We ran PET-OMat-S (machine-learned potential) on Cu7Si [Fm-3m] and found that its volume is 12 Å³ per atom. As measured, Sc2Te3 (Fddd) at ambient pressure has a volume of 29.41 Å³/atom (298 K, diffraction). We ran BEEF-vdW on Sc2Te3 [C2/c, #15] (at p = 6 GPa) and found that its volume is 27 Å³ per atom. We ran r2SCAN+D3(BJ)+SOC on Al2B2As3P [Pm] and found that its volume is 17 Å³ per atom. We ran PET-OMat-S (machine-learned potential) on Ru2TiAl3 [Amm2, #38] and found that its volume is 15 Å³ per atom. When CsHg2GaSe4 [I222, #23] is calculated with optB86b-vdW+U, the volume is 32 Å³ per atom. We ran PET-MAD-S 1.6 (machine-learned potential) on Sc2Zn2AsSbO2 [P4mm, #99] and found that its volume is 17 Å³ per atom. When MgZn2S3 [P3m1] is calculated with optPBE-vdW, the volume is 21 Å³ per atom. When Ta5Fe [P4/mmm] is calculated with DFT-PBEsol, the volume is 16 Å³ per atom. We ran DFT-PBEsol on FeCo5Te6 [R-3, #148] and found that its volume is 17 Å³ per atom. We ran DFT-HSE06 on NbRhSb [F-43m, #216] and found that its volume is 19 Å³ per atom. We ran DFT-PBEsol on LaScNb2O8 [I-4, #82] and found that its volume is 12 Å³ per atom. When LaNiSn2Ge [I4mm, #107] is calculated with DFT-PBEsol, the volume is 22 Å³ per atom. When unstrained AuSn (P63/mmc) is measured, the volume is 22.35 Å³/atom (diffraction). We ran DFT-PBEsol on delta-AuSn [P63/mmc, #194] (+3% [1-100] uniaxial strain) and found that its volume is 23 Å³ per atom. When Cd2Pb3S2Te3 [R3m, #160] is calculated with DFT (LDA), the volume is 34 Å³ per atom. Experimentally, Ti2O3 (R-3c) has a volume of 10.44 Å³/atom (diffraction). We ran DFT-r2SCAN on Ti2O3 [C2/m] and found that its volume is 11 Å³ per atom. We ran MACE-MPA-0 (machine-learned potential) on MgHg4STe4 [I-4m2, #119] and found that its volume is 35 Å³ per atom. We ran DFT-PBEsol on BaMg2As2 [Fddd, #70] and found that its volume is 27 Å³ per atom. We ran DFT-PBEsol on Na2ZrO3 [Cmmm, #65] and found that its volume is 13 Å³ per atom. In the lab, PtTe2 (P-3m1) shows a volume of 24.43 Å³/atom (diffraction). We ran DFT-HSE06 on PtTe2 [P-3m1] and found that its volume is 25 Å³ per atom. When BaRhAs2 [R-3m, #166] is calculated with optB88-vdW, the volume is 23 Å³ per atom. When Cd4SeS3 [Amm2, #38] is calculated with DFT-r2SCAN, the volume is 28 Å³ per atom. When K3NaTe4O10 [Pm, #6] is calculated with DFT-r2SCAN, the volume is 21 Å³ per atom. We ran DFT-HSE06 on Sc2Ti3Ir [R-3m, #166] and found that its volume is 19 Å³ per atom. When NaLuPoTe [R3m, #160] (superlattice, 1/1 stacking) is calculated with DFT-PBEsol, the volume is 31 Å³ per atom.